DFT results

- ordered GeS0.25Se0.5Te0.25 (P4mm): r2SCAN (remark: without LO-TO splitting) top zone-centre optical mode 274 cm^-1
- graphite (C) (P63/mmc), shear strain of +1.2% between the [11-20] and [0001] directions: rVV10 (remark: doubtful: the differences between the cells may be largely numerical noise or rounding; without LO-TO splitting) top zone-centre optical mode 1560 cm^-1 [expt.: unstrained C (P63/mmc): highest zone-centre phonon = 1338 cm⁻¹ (polycrystal, UV Raman)]
- ordered Cd0.75Hg0.25Se0.25S0.5Te0.25 (Cm): HSE06 ΔEf -0.60 eV atom⁻¹
- Al6As3GaP4 (R3m): PBEsol (remark: without LO-TO splitting) top zone-centre optical mode 461 cm^-1